Simulation summary

- C$_{10}$H$_{10}$Br$_6$IN$_2$P (C2/m, monoclinic): LDA (remark: doubtful: it includes the strain energy of another functional's geometry) formation enthalpy -0.23 eV per atom
- Ag$_2$Cd$_2$LaSb$_4$Sc (P3m1, trigonal): GGA-PBEsol formation enthalpy -0.41 eV per atom
- C49 TiSi2 (Cmcm): OFR2 (remark: doubtful: it includes the strain energy of another functional's geometry) formation enthalpy -0.54 eV per atom; vs measured: TiSi2 (Fddd): formation enthalpy -0.591 eV/atom (solute-solvent drop calorimetry)
- Nb2GaSi (P63/mmc): GGA-PBEsol formation enthalpy -0.22 eV per atom
- Ca$_2$Co$_3$Ge$_2$P$_2$Pd (C2, monoclinic): r²SCAN formation enthalpy -0.69 eV per atom
- B$_4$MoRe$_2$ (Immm, orthorhombic): GGA-PBEsol formation enthalpy -0.25 eV per atom
- CaCl$_2$SSr (P2/m, monoclinic): rev-vdW-DF2 formation enthalpy -2.51 eV per atom
- AgY (Cmcm, orthorhombic): r²SCAN+SOC formation enthalpy -0.32 eV per atom; vs measured: AgY (Pm-3m): formation enthalpy -53.6 kJ/mol
- Cd$_2$Hg$_4$S$_3$Se$_3$ (P1, triclinic): GGA-PBEsol formation enthalpy -0.34 eV per atom
- Al$_3$NiRu$_2$ (P4/mmm, tetragonal): HSE (remark: doubtful: it includes the strain energy of another functional's geometry) formation enthalpy -0.86 eV per atom
- Cu$_2$P$_4$Pb$_3$Zn$_2$ (P-3m1, trigonal): BLYP (remark: doubtful: it includes the strain energy of another functional's geometry) formation enthalpy -0.01 eV per atom
- Lu4Sc2CoO12 (P1): GGA-PBEsol formation enthalpy -2.94 eV per atom
- MnNi$_5$Pt$_2$ (Cmmm, orthorhombic): vdW-DF-C09 (remark: doubtful: it includes the strain energy of another functional's geometry) formation enthalpy -0.10 eV per atom
- Ru4CuRh3Co6 (Pm): SevenNet-l3i5 (machine-learned potential) formation enthalpy 0.13 eV per atom
- FeO$_3$Sb (R3c, rhombohedral): HSE (remark: not the ground state; doubtful: it includes the strain energy of another functional's geometry) formation enthalpy -1.41 eV per atom
- ScTl$_5$Zr$_4$ (P4/mmm, tetragonal): r²SCAN (remark: doubtful: it includes the strain energy of another functional's geometry) formation enthalpy -0.19 eV per atom
- B$_3$Ga$_2$N$_5$ (Cm, monoclinic): GGA-PBEsol formation enthalpy -0.81 eV per atom
- potassium cyanide (R3m, rhombohedral): LDA formation enthalpy -0.25 eV per atom; vs measured: KCN (Fm-3m): formation enthalpy -113 kJ/mol (298 K)
- As2SeTe2 (R-3m): OFR2 (remark: doubtful: it includes the strain energy of another functional's geometry) formation enthalpy -0.06 eV per atom
- TiMn2S6 (C2/m): rev-vdW-DF2 formation enthalpy -0.94 eV per atom
- AuPd$_2$PtZn (Cmcm, orthorhombic): vdW-DF-C09 (remark: doubtful: it includes the strain energy of another functional's geometry) formation enthalpy -0.23 eV per atom
- AlAsHf$_3$ (Cmcm, orthorhombic): GGA-PBEsol formation enthalpy -0.44 eV per atom
- CN$_5$NbTaW$_4$ (Pm, monoclinic): r²SCAN-L (remark: doubtful: it includes the strain energy of another functional's geometry) formation enthalpy -0.58 eV per atom
- Co$_2$Mn$_4$SiSn (P-4m2, tetragonal): PET-OMat-S (machine-learned potential) formation enthalpy -0.17 eV per atom